compound; symmetry; functional; result; measured
SrAgSn; P-6m2; r2SCAN; bulk modulus 44 GPa; -
Pb₂ZrSnO₆; R3; r²SCANh; theoretical band gap 4.10 eV; -
4H-BaMnO₃; -; r²SCAN+U+rVV10; formation energy -2.56 eV per atom; -
KNbBr₆; F4̄3m; r2SCAN; volume 36.5 Å³ per atom; -
NaCa2; R-3m; PBE+D3; volume 38.8 Å³ per atom; -
HfPdAl; P-62c; r2SCAN; centre of the filled Pd d states -4.26 eV; -
SrZn₂N₂; P3̄m1; r2SCAN; volume 13.4 Å³ per atom; -
K2PdP2; Cmcm; r²SCAN+rVV10; magnetic moment 0.00 μB per atom; -
Li₁₀CuO₄(O₂)₂; P4̄; r2SCAN; formation energy -1.51 eV per atom; -
MgAl₂S₄; R3̄m; r2SCAN; volume 21.1 Å³ per atom; MgAl2S4 (Pnma): volume = 19.10 Å³/atom (diffraction)
GdFe₄Ga₂Al₆; Immm; PBE; volume 14.7 Å³ per atom; -
KAlSiO₄; I4̄; HSE06; theoretical band gap 6.44 eV; -